Calculated properties

- HfSi4C5 (R3m): DFT-PBE theoretical lowest direct band-gap energy E_dir 1.274 eV
- SrInMnO4 (I4mm): DFT-r2SCAN (remark: not the ground state) E_form -2.1 eV per atom
- PbZnSSe (P4/mmm), at 4 GPa: r²SCAN+D3(BJ) average DOS within approximately ±0.2 eV of the Fermi level 0.184 states/eV per atom, mean Fermi speed 7.808 10⁵ m/s
- AlSb (F-43m), -1% uniaxial strain along [111]: GW (G0W0 from PBE) theoretical lowest direct band-gap energy E_dir 1.948 eV [experiment: unstrained AlSb (F-43m): smallest direct gap 2.22 eV (300 K, optical)]
- Sn2S2SeTe (P3m1), +1.5% biaxial strain in the (0001) plane: PBE+D3(BJ) theoretical band-gap energy 0.0 eV
- W3MoS8 (P-6m2): PBE0@PBE theoretical lowest direct band-gap energy E_dir 2.886 eV [experiment: Mo0.25W0.75S2 (alloy, P63/mmc): band gap 2.27 eV (1 layer, 300 K, scanning tunnelling spectroscopy)]
- CrMoO6 (P4/mmm): DFT-PBEsol (remark: doubtful: it includes the strain energy of another functional's geometry) E_form -1.6 eV per atom
- GeSiO4 (C2), +0.8% biaxial strain in the (001) plane: DFT-PBEsol me* 0.58 m0
- Heusler MnNi2Ge (Fm-3m): MACE-MPA-0 (machine-learned potential) C11 159.9 GPa, C12 161.9 GPa, C44 80.18 GPa
- MoTe2, atomically thin sheet, -1.6% in-plane biaxial strain: DFT-PBE average DOS within approximately ±0.2 eV of the Fermi level 0.266 states/eV per atom
- Ge2BiAsTe5 (P3m1), P3m1 order with 30% unlike pairs: rev-vdW-DF2 mean atomic volume 29 Å3/atom
- Sr2SnRuO6 (C2/m): DFT-PBEsol mean atomic volume 13 Å3/atom